Simulation summary

fluorite-type CrH2 | PET-OMat-S (machine-learned potential) (remark: not the ground state) | C44 21.45 GPa | Poisson's ratio (Hill) 0.420 | longitudinal acoustic velocity (polycrystalline average) 6.186 km/s | transverse wave speed c_T in a polycrystalline solid 2.301 km/s | Θ_D (elastic) 430.6 K
BaFe2ZrO6 (space group P4/mmm, No. 123) | PET-OMat-S (machine-learned potential) | C44 31.98 GPa | Poisson's ratio (Hill) 0.334 | longitudinal acoustic velocity (polycrystalline average) 6.062 km/s | transverse wave speed c_T in a polycrystalline solid 3.029 km/s | Θ_D (elastic) 440.9 K
CoPdGe (space group P4/nmm, No. 129) | PET-OMat-S (machine-learned potential) | C44 42.95 GPa | Poisson's ratio (Hill) 0.364 | longitudinal acoustic velocity (polycrystalline average) 4.803 km/s | transverse wave speed c_T in a polycrystalline solid 2.218 km/s | Θ_D (elastic) 309.7 K
ordered Sc0.75Al0.25N (space group R-3m, No. 166) | PBEsol | C44 149.5 GPa | Poisson's ratio (Hill) 0.212 | longitudinal acoustic velocity (polycrystalline average) 9.989 km/s | transverse wave speed c_T in a polycrystalline solid 6.037 km/s | Θ_D (elastic) 909.1 K
InP (space group R-3m, No. 166) | GFN1-xTB (tight binding) | C44 18.24 GPa
6H-ZnS | Stillinger-Weber (force field) | C44 20.55 GPa | Poisson's ratio (Hill) 0.372 | longitudinal acoustic velocity (polycrystalline average) 5.161 km/s | transverse wave speed c_T in a polycrystalline solid 2.327 km/s | Θ_D (elastic) 289.1 K [measured: ZnS (F-43m): longitudinal speed of sound = 5.4 km/s (from the elastic moduli and density), Debye temperature = 346 K (from elastic constants, from measured elastic constants); ZnS (phase not stated): Poisson's ratio = 0.29 (FLIR grade); ZnS (sphalerite, F-43m): transverse speed of sound = 2.56 km/s (mean value for mineral)]
Co3GeSi4 (space group R3, No. 146) | GFN1-xTB (tight binding) | C44 18.29 GPa | Poisson's ratio (Hill) 0.429 | longitudinal acoustic velocity (polycrystalline average) 5.460 km/s | transverse wave speed c_T in a polycrystalline solid 1.925 km/s | Θ_D (elastic) 276.5 K
Mo | PBEsol | C44 108.9 GPa | Poisson's ratio (Hill) 0.302 | longitudinal acoustic velocity (polycrystalline average) 6.561 km/s | transverse wave speed c_T in a polycrystalline solid 3.493 km/s | Θ_D (elastic) 467.9 K [measured: C44 = 109.2 GPa (bcc, 298 K), Poisson's ratio = 0.307, longitudinal speed of sound = 6370 m/s, or 6.37 km/s (bcc, 298 K), transverse speed of sound = 3350 m/s (298 K), Debye temperature = 460 K (calorimetric, low-temperature specific heat)]